Computed values

GGA-PBEsol run on SnAu2Lu (space group Fm-3m) finished: mass density = 14.15 g/cm^3, mean nearest-neighbor separation = 2.970 Å, lattice parameter along the a axis = 6.860 Å, average distance from the Lu site to its 8 nearest neighbors = 2.970 Å
PET-OMat-S (machine-learned potential) run on TaCr2AlC2 (space group P63/mmc) finished: elastic modulus C44 = 106.0 GPa, Poisson's ratio from the Hill-averaged bulk and shear moduli = 0.239, polycrystalline P-wave velocity = 6.070 km s⁻¹, isotropic aggregate VS = 3.556 km s⁻¹, Debye temperature from elastic wave velocities = 519.0 K
HSE run on Sn2Hg2AsSb3 (space group Cm) (remark: doubtful: it includes the strain energy of another functional's geometry) finished: ΔEf = 0.01 eV/atom
r²SCAN run on Ga3Co2V3 (space group P-62m) finished: atomic volume = 13.0 Å3/atom
rSCAN run on zinc-blende SiGe, +2% uniaxial strain along [001], other dimensions held finished: electron effective mass = 0.27 m_0
CHGNet 0.3.0 (machine-learned potential) run on Sc2CdO4 (space group Fd-3m), at 4 GPa finished: polycrystalline P-wave velocity = 6.396 km s⁻¹, isotropic aggregate VS = 2.730 km s⁻¹, Debye temperature from elastic wave velocities = 390.4 K
GGA-PBEsol run on Ge4Si5C3 (space group P3m1), +1.6% biaxial strain in the (0001) plane finished: near-Fermi-level density of states (DOS, window half-width ≈ 0.4 eV) = 0.137 states/eV per atom, strain energy per atom = 4.101 meV atom⁻¹, average in-plane stress (tensile positive) = 2.843 GPa
PET-OMat-S (machine-learned potential) run on W3Ir2Ni (space group P4/mmm) finished: elastic modulus C44 = 186.7 GPa, Poisson's ratio from the Hill-averaged bulk and shear moduli = 0.286, polycrystalline P-wave velocity = 5.091 km s⁻¹, isotropic aggregate VS = 2.786 km s⁻¹, Debye temperature from elastic wave velocities = 378.4 K
HSE run on In2Si2O7 (space group Fd-3m), +1% biaxial strain in the (001) plane finished: atomic volume = 9.6 Å3/atom [measured: unstrained In2Si2O7 (C2/m): volume 11.89 Å³/atom (300 K, diffraction)]
MACE-MPA-0 (machine-learned potential) run on Nb2TiTa5 (space group Imm2) finished: bulk modulus = 170 GPa
rev-vdW-DF2 run on AsS2 (space group P-3m1) finished: atomic volume = 20.1 Å3/atom
r²SCAN+D3(BJ) run on Bi3SbSe2Te4 (space group Pm), +1% biaxial strain in the (010) plane finished: atomic volume = 33.0 Å3/atom
GGA-PBEsol run on TiCuSr3O6 (space group C2/c) finished: largest single-site spin moment (m_max) = 0.515 μB
MACE-MPA-0 (machine-learned potential) run on Cd4STe3 (space group R3m) finished: modulus of rigidity (Hill average) = 12.34 GPa, Young's modulus E in the Hill approximation = 33.21 GPa, elastic modulus C11 = 56.02 GPa, elastic modulus C12 = 26.64 GPa, elastic modulus C13 = 23.12 GPa, elastic modulus C33 = 64.30 GPa
EV93 run on Pb4Ti7 (space group R-3m) finished: calculated band-gap energy = 0.00 eV
GGA-PBEsol run on CoFe2B2 (space group Immm), at 10 GPa finished: near-Fermi-level density of states (DOS, window half-width ≈ 0.2 eV) = 0.758 states/eV per atom, spin polarization ratio near the Fermi energy = -26.10 %, largest single-site spin moment (m_max) = 1.556 μB, magnetocrystalline anisotropy energy (positive for an easy axis) = -0.053 meV atom⁻¹, uniaxial magnetocrystalline anisotropy constant Ku (positive for easy axis) = -1.055 MJ/m³, orbital moment m_orb of the most strongly magnetic element = 0.030 μB
WC run on MnB4 (manganese tetraboride) (space group Immm) finished: near-Fermi-level density of states (DOS, window half-width ≈ 0.2 eV) = 0.151 states/eV per atom, spin polarization ratio near the Fermi energy = -15.71 %, largest single-site spin moment (m_max) = 0.564 μB
mBEEF run on TiZrTe4 (space group P2/m), -1.2% biaxial strain in the (100) plane (remark: doubtful: the average over energy may be far from the value at the Fermi level itself, and can even change the other way) finished: near-Fermi-level density of states (DOS, window half-width ≈ 0.2 eV) = 0.302 states/eV per atom
HSE12s run on Ni5BiIn9 (space group P31m) finished: atomic volume = 19.9 Å3/atom
GW (G₀W₀@r²SCAN) run on AgCNS (space group C2/c), +3% uniaxial strain along [100] finished: calculated band-gap energy = 3.81 eV [measured: AgCNS (C2/c): band gap 3.4 eV (powder, nanostructure, diffuse reflectance)]
rVV10 run on CSe2 (space group P42/mnm), started as P41212 finished: atomic volume = 29.4 Å3/atom
GGA-PBEsol run on Al2GeSe (space group I-42d) finished: lowest Γ-point phonon frequency excluding acoustic modes (imaginary reported as negative) = 77.92 1/cm
PET-OMat-S (machine-learned potential) run on Au7Mo (space group P-6m2) finished: bulk modulus = 135 GPa
r²SCAN run on Al2Cu2AgRh3 (space group Pmmm) finished: Debye temperature from elastic wave velocities = 407.1 K